Nb2WMoC4 (space group P3m1) was studied in r²SCAN+SOC, where its V/N equals 10.9 Å³/atom. Within MACE-MPA-0 (machine-learned potential), antiperovskite La3AlC is found to have a V/N of 26.7 Å³/atom. Cs3Rb5Te4 (cesium rubidium telluride) (space group Pm, monoclinic) was studied in PET-OMat-S+D3(BJ) (machine-learned potential), where its V/N equals 47.4 Å³/atom. Bi2Pd (space group C2/m) was studied in MS-B86bl, where its V/N equals 24.6 Å³/atom. As measured, Bi2Pd (I4/mmm) has a volume of 24.46 Å³/atom (diffraction). Hg5SSe4 (space group R3m, rhombohedral) was studied in HISS, where its V/N equals 28.1 Å³/atom. Within r²SCAN, Mg2YAg intermetallic (space group F-43m, cubic) is found to have a V/N of 22.2 Å³/atom. YAlF6 (yttrium aluminum fluoride) (space group Fm-3m, cubic) (-1.5% biaxial strain parallel to (001)) was studied in HISS, where its V/N equals 15.2 Å³/atom. Within r²SCAN, Ca2P (space group I41/amd) is found to have a V/N of 33.9 Å³/atom. Within HSE06, In7N3As3Sb (space group Imm2, orthorhombic) (under uniaxial strain of -0.8% in the [001] direction) is found to have a V/N of 22.7 Å³/atom. Within WC, TaTiC2 (space group P4/mmm) is found to have a V/N of 10.6 Å³/atom. Within PBEsol, Mg5CdHfO8 (magnesium cadmium hafnium oxide) (space group Immm, orthorhombic) is found to have a V/N of 11.1 Å³/atom. Within r²SCAN, Ag2MnSnSe4 (silver manganese tin selenide) (space group I-42m, tetragonal) is found to have a V/N of 27.1 Å³/atom. RbMgBi intermetallic (space group P4/nmm, tetragonal) (-0.75% biaxial strain parallel to (110)) was studied in TPSS, where its V/N equals 36.6 Å³/atom. Nb3P2 (niobium phosphide) (space group P4/mbm, tetragonal) was studied in r²SCAN, where its V/N equals 15.5 Å³/atom. AlB2P2As (space group Imm2, orthorhombic) (+1% biaxial strain parallel to (100)) was studied in MACE-MPA-0 (machine-learned potential), where its V/N equals 15.2 Å³/atom. Within PBEsol, sodium chloride (NaCl) (space group P42/mnm, tetragonal) is found to have a V/N of 30.7 Å³/atom. Experimentally, NaCl (Fm-3m) has a volume of 21.99 Å³/atom (293 K, diffraction).